DFT results

mBEEF run on Ir3Te2 (space group R32) finished: volume = 19.3 Å³/atom
PBEsol run on KAg3HgC6N6 (space group P312) (remark: doubtful: it relaxed to a cell whose proportions differ from the given one's by over 8%) finished: volume = 19.6 Å³/atom
r2SCAN run on MnCoPd2Fe8 (space group I4mm) finished: volume = 12.6 Å³/atom
r2SCAN run on Zr3TaSn2 (space group P-3m1) finished: volume = 21.3 Å³/atom
HISS run on La4Ag5Au (space group Amm2) finished: volume = 26.9 Å³/atom
PET-OMat-S (machine-learned potential) run on ZnIn3AsTe4 (space group P1), 50% unlike-species pairs, P1 ordering finished: volume = 34.0 Å³/atom
PBEsol run on ordered Sr0.5Ca0.5Te2 (space group P4/nbm) finished: volume = 31.7 Å³/atom
SevenNet-l3i5 (machine-learned potential) run on rhombohedral BiFeO3 (space group R3c), +2% biaxial strain in the (11-20) plane finished: volume = 13.3 Å³/atom [experiment: unstrained BiFeO3 (R3c): volume 12.47 Å³/atom (295 K, diffraction)]
r2SCAN run on LaY2RhPd2Al3 (space group Amm2) finished: volume = 20.4 Å³/atom
r2SCAN run on Ni2Co7 (space group Immm), +1% (100) biaxial strain finished: volume = 10.9 Å³/atom
PBEsol run on ordered Hg0.375Zn0.625S0.75Te0.25 (space group P3m1) finished: volume = 23.6 Å³/atom
PBEsol run on Ti3Co2Au3 (space group P-62m) finished: volume = 14.6 Å³/atom
WC run on SrIr2Si2 (space group I4/mmm), +3% uniaxial strain along [100] finished: volume = 17.8 Å³/atom
rVV10 run on Br (space group C2/m), at 6 GPa finished: volume = 25.9 Å³/atom [experiment: Br (Cmce) at ambient pressure: volume 32.57 Å³/atom (123 K, diffraction)]
OFR2 run on SrMgAl4 (space group F-43m) finished: volume = 20.9 Å³/atom
rev-vdW-DF2 run on ordered Ga0.75Al0.25Se0.5S0.5 (space group P3m1), uniaxial strain ∥ [1-100]: +1.2% finished: volume = 23.5 Å³/atom